[r2SCAN meta-GGA] SrHOCl (space group P6_3mc, No. 186), Br-for-Cl substitution, 1 in every 8 substituted: substitution energy = 0.5 eV
[MACE-MPA-0 (machine-learned potential)] vacancy-ordered double perovskite rubidium hexachlorozirconate (space group Fm-3m, No. 225), neutral H at an interstitial site, 36-atom supercell, referenced to the pure elements: formation energy = 1.2 eV
[GGA-PBEsol] (100) MgAg2SiS4 surface (space group I-42m, No. 121), 11.0 Å thin film: ionization potential = 6.3 eV
[HSE06 hybrid DFT] (100) Au2Zn2In surface (space group P4/mbm, No. 127), 11.7 Å thin film: calculated band gap = 0.0 eV
[HSE06 hybrid DFT] monoclinic yttrium(III) oxide (space group C2/m, No. 12), Ta-for-Y substitution (site 2 of 3), 1 in every 18 substituted: calculated widest gap near the Fermi level = 4.249 eV, calculated gap between filled and empty levels = 0.985 eV, net spin moment of the cell = 2 μB, largest spin moment on one atom = 1.071 μB [experimental value: undoped Y2O3 (cubic, Ia-3): band gap = 5.6 eV]
[SevenNet-0 (machine-learned potential)] Mg3Pd (space group P63/mmc), (11-20) surface, 11.5 Å film: surface energy = 0.7 J/m²
[PBEsol+DMFT] SmCoSb2 (space group P4/nmm), (101) surface, 7.8 Å film: largest lasting moment of a d shell in the paramagnet = 0.417 μB, largest instantaneous moment of a d shell = 1.453 μB, mass enhancement of the quasiparticles = 1.447
[r2SCAN meta-GGA] L12 VPd3, In-for-vanadium substitution, 1 in every 8 substituted: spin polarisation near the Fermi level = 52.75 %, largest spin moment on one atom = 1.751 μB
[BEEF-vdW] Rh2In5 (space group C2/m, No. 12) (remark: doubtful: it includes the strain energy of another functional's geometry): formation energy = -0.2 eV per atom
[r2SCAN+D3(BJ)] ZrSn2TeSSe4 (space group Cm): mean distance from S to its 3 nearest neighbours = 2.594 Å, mean distance from Te to its 3 nearest neighbours = 2.951 Å
[HSE06 hybrid DFT] (001) MnCo4Ge6 surface (space group I-42m, No. 121), 4.3 Å thin film (remark: doubtful): work function = 5.0 eV
[PET-OMat-S+D3(BJ) (machine-learned potential)] cubic calcium difluoride: volume = 14 Å³ per atom [experimental value: volume = 13.59 Å³/atom (298 K, diffraction)]